RaIr2 (space group Fd-3m) was studied in DFT-PBE, where its E_form equals 0.18 eV atom⁻¹. Within vdW-DF3-opt2, dibarium nitride (space group R-3m) is found to have an E_form of -0.59 eV atom⁻¹. Within DFT-PBE, Cs2Rh3Pb5 (space group R-3m) is found to have an E_form of -0.12 eV atom⁻¹. Within DFT-PBE, CeZrRe4 (space group P-3m1) is found to have an E_form of -0.21 eV atom⁻¹. Within DFT-r2SCAN, KCu3S2 (space group C2/m) is found to have an E_form of -0.57 eV atom⁻¹. Within r2SCAN+rVV10, tungsten sulfide selenide (space group Pnma) is found to have an E_form of -0.76 eV atom⁻¹. CaGeN2 (space group I-42d) was studied in DFT-r2SCAN, where its E_form equals -0.80 eV atom⁻¹. Within DFT-r2SCAN, ZrIr3Pt2Al2 (space group P4/mmm) is found to have an E_form of -1.00 eV atom⁻¹. Within DFT-r2SCAN, CsLi4Pb2Cl13 (space group P-1) is found to have an E_form of -1.49 eV atom⁻¹. Within DFT-r2SCAN, LiCu3TiSe4 (space group P-43m) is found to have an E_form of -0.83 eV atom⁻¹. Ho2NiSb2 (space group P-4m2) was studied in DFT-r2SCAN, where its E_form equals -1.12 eV atom⁻¹. Sr2MnFeO6 (space group P4/mmm) was studied in DFT-r2SCAN, where its E_form equals -2.43 eV atom⁻¹. Within r2SCAN+rVV10, nickel diselenide (space group P-1) is found to have an E_form of -0.29 eV atom⁻¹. In experiments on NiSe2 (Pa-3), the formation enthalpy is -109 kJ/mol, or -0.376 eV per atom (give or take 0.044, at 298 K). Within DFT-r2SCAN, K2Pd6Sb (space group C2/m) is found to have an E_form of -0.15 eV atom⁻¹. MgIrGa (space group Pnma) was studied in DFT-r2SCAN, where its E_form equals -0.50 eV atom⁻¹. LaPtAgSn2 (space group P4/nmm) was studied in DFT-r2SCAN, where its E_form equals -0.78 eV atom⁻¹. Hf2TaSe2S4 (space group R-3m) was studied in DFT-r2SCAN, where its E_form equals -1.50 eV atom⁻¹. Within r2SCAN+U, Bi2MnO6 (space group P4_2/mnm) is found to have an E_form of -1.30 eV atom⁻¹. ThMn2Si2 (space group I4/mmm) was studied in DFT-PBE, where its E_form equals -0.61 eV atom⁻¹. PbErBiO4 (space group P42/m) was studied in DFT-r2SCAN, where its E_form equals -2.21 eV atom⁻¹. ThNi (space group Cmcm) was studied in DFT-PBE, where its E_form equals -0.43 eV atom⁻¹. CdSnF6 (space group R-3) was studied in DFT-r2SCAN, where its E_form equals -2.65 eV atom⁻¹. Within DFT-r2SCAN, ScNiSn (space group Pnma) is found to have an E_form of -0.65 eV atom⁻¹. PaAlSi2 (space group P-3m1) was studied in DFT-r2SCAN, where its E_form equals -0.34 eV atom⁻¹.